DFT results

DFT (PBEsol) gives trigonal Cu<sub>2</sub>InGaO<sub>4</sub> (space group P-3m1, trigonal) a bulk modulus K of 146 GPa.
PET-MAD-S 1.6 (machine-learned potential) gives rhombohedral ScGaAl<sub>2</sub>S<sub>6</sub> (space group R3, rhombohedral) a bulk modulus K of 94 GPa.
PET-MAD-S 1.6 (machine-learned potential) predicts that YScInN3 (space group P3m1) has a bulk modulus K of 174 GPa.
PET-MAD-S 1.6 (machine-learned potential) gives trigonal InGaAlAs<sub>3</sub> (space group P3m1, trigonal) a bulk modulus K of 62 GPa.
SevenNet-0 (machine-learned potential) predicts that trigonal ordered In<sub>0.5</sub>Al<sub>0.5</sub>N (space group P3m1, trigonal) has a bulk modulus K of 165 GPa.
PET-OMAD-S (machine-learned potential) predicts that monoclinic AuSb<sub>4</sub> (space group C2/c, monoclinic) has a bulk modulus K of 58 GPa.
DFT (LDA) gives Nb (space group Im-3m) a bulk modulus K of 194 GPa. As measured, it has a bulk modulus of 170 GPa (bcc).
SevenNet-l3i5 (machine-learned potential) predicts that rhombohedral ordered Al<sub>0.5</sub>In<sub>1.5</sub>O<sub>3</sub> (space group R3, rhombohedral) has a bulk modulus K of 164 GPa.
PET-OMat-S (machine-learned potential) predicts that tetragonal La<sub>2</sub>RuAlO<sub>6</sub> (space group P4/mmm, tetragonal) has a bulk modulus K of 185 GPa.
EAM (force field) predicts that tetragonal Ag<sub>2</sub>CuAl (space group P4/mmm, tetragonal) has a bulk modulus K of 123 GPa.
PET-OMAD-S (machine-learned potential) predicts that rhombohedral Li<sub>2</sub>BiNbO<sub>6</sub> (space group R-3, rhombohedral) has a bulk modulus K of 119 GPa.
Stillinger-Weber (force field) gives monoclinic ordered Cd<sub>0.625</sub>Zn<sub>0.375</sub>Te (space group Cm, monoclinic) a bulk modulus K of 47 GPa.
DFT (LDA) predicts that zinc-blende Sn<sub>0.5</sub>Ge<sub>0.5</sub> has a bulk modulus K of 56 GPa.
DFT (PBE) predicts that body-centered cubic tantalum has a bulk modulus K of 195 GPa. As measured, Ta (Im-3m) has a bulk modulus of 200 GPa (300 K).
DFT (PBE) predicts that KAgSnF6 (space group F-43m) has a bulk modulus K of 35 GPa.
DFT (PBE) gives NbN (space group Fm-3m) a bulk modulus K of 306 GPa. Experiment gives NbN (Fm-3m) a bulk modulus of 319 GPa (on a polycrystal).
EAM (force field) gives trigonal FePt<sub>2</sub>Ni (space group P3m1, trigonal) a bulk modulus K of 198 GPa.
PET-OMat-S (machine-learned potential) predicts that WMoCo6 (space group P4/mmm) has a bulk modulus K of 247 GPa.
MACE-MPA-0 (machine-learned potential) gives Ni4Sn3Si (space group Pm) a bulk modulus K of 98 GPa.
rigid-ion Morse (force field) predicts that Sn2GeSiO8 (space group P2/m) has a bulk modulus K of 253 GPa.
DFT (PBEsol) gives cubic YAg<sub>3</sub>B (space group Pm-3m, cubic) (keeping the YRh<sub>3</sub>B lattice) a bulk modulus K of 259 GPa.
DFT (PBEsol) gives tetragonal Tl<sub>2</sub>Te<sub>5</sub> (space group I4/m, tetragonal) a bulk modulus K of 19 GPa.
PET-OMat-S (machine-learned potential) gives RuNiSi4 (space group R-3m) a bulk modulus K of 150 GPa.
SevenNet-l3i5 (machine-learned potential) predicts that tetragonal PdPt<sub>2</sub>Si<sub>3</sub> (space group P4mm, tetragonal) has a bulk modulus K of 183 GPa.